Computed values

## InGa2P2Sb [Cm]
SCAN+rVV10 results
volume: 24.3 Å³/atom

## B35 iron germanide, +3% biaxial strain in the (10-10) plane
LAK results
magnetic moment: 1.25 μB/atom
lab value: unstrained FeGe (cubic B20, P213): saturation moment per atom 0.5 μB

## BrHIY [P6_3mc]
HSE06+BSE results
binding energy of the lowest direct exciton: 0.529 eV
energy of the lowest bright exciton: 3.771 eV
refractive index at 589 nm with excitons: 2.387

## MoZr5 [Cmmm]
PET-MAD-S 1.6 (machine-learned potential) results
formation energy: -0.01 eV/atom

## ordered ZnS0.4Se0.2Te0.4 [R3m]
r²SCAN results
remark: without LO-TO splitting
highest zone-center phonon: 327 cm-1

## CdTi2Mo [P4/mmm], on the lattice of MgTi2Mo
HSE results
calculated band gap: 0.00 eV

## Ba5SrS2Se4 [C2/m]
MACE-MPA-0+D3(BJ) (machine-learned potential) results
shear modulus (Hill average): 25.72 GPa
Young's modulus (Hill average): 64.43 GPa
highest zone-centre vibration of the computed cell: 215.9 cm⁻¹
energy of mixing from Ba3SSe2 and Sr3SSe2 in the P-3m1 structure: 6.759 meV/atom
Poisson's ratio (Hill average): 0.253
longitudinal speed of sound in a polycrystal: 4.065 km/s

## Al3Co4Ge [P4/mmm], -3% biaxial strain in the (001) plane, other dimensions held
DFT-LDA results
magnetic moment: 0.09 μB/atom

## Al2In3LaTe6 [Cm]
r²SCAN results
volume: 31.8 Å³/atom

## Co5Rh [P4/mmm]
r²SCAN results
magnetic moment: 1.71 μB/atom

## AlO5SSbZn2 [P1]
r²SCAN results
volume: 11.9 Å³/atom

## Ge2LaTiZn [I-4m2]
PET-OMat-S (machine-learned potential) results
shear modulus (Hill average): 42.15 GPa
Young's modulus (Hill average): 107.6 GPa
elastic constant C11: 127.5 GPa
elastic constant C12: 63.79 GPa
elastic constant C13: 57.16 GPa
elastic constant C33: 113.6 GPa

## AcNaPb2Se4 [I4/mmm]
GGA-PBEsol results
volume: 28.8 Å³/atom

## Au2Zn [Cmc2_1]
PET-OMat-S (machine-learned potential) results
remark: without LO-TO splitting
highest zone-center phonon: 182 cm-1

## Mn [R-3m], at 10 GPa
SCAN results
density of states within about 0.2 eV of the Fermi level: 1.208 states/eV per atom
mean Fermi velocity: 3.054 10⁵ m/s

## Al2GaN2P [Cm]
HSE results
density of states within about 0.4 eV of the Fermi level: 0.041 states/eV per atom